First-principles data

Ta2PdS6 (C2/m), (001) in-plane biaxial strain of -0.75% by rVV10 => volume 19.8 Å^3/atom; vs experiment: unstrained Ta2PdS6 (C2/m): volume 19.25 Å³/atom (diffraction)
RuIrNi3Al5 (P4mm) by PET-OMAD-S (machine-learned potential) => volume 12.4 Å^3/atom
HfVS2Se2 (P-3m1) by r²SCAN+rVV10 => volume 21.6 Å^3/atom
Ge2N2O (Cmc21), under uniaxial strain of -2% in the [010] direction by DFT-LDA => volume 13.1 Å^3/atom; vs experiment: unstrained Ge2N2O (Cmc21): volume 13.68 Å³/atom (diffraction)
Ca2TaTiO6 (R3) by r2SCAN meta-GGA => volume 11.9 Å^3/atom
Al7AsSb6 (I-4m2) by DFT (PBEsol) => volume 28.2 Å^3/atom
Cs2TlRhF6 (Fm-3m) by HSE06 hybrid DFT => volume 20.2 Å^3/atom
AlBNSb (P3m1), external pressure of 6 GPa by r²SCAN+rVV10 => volume 13.9 Å^3/atom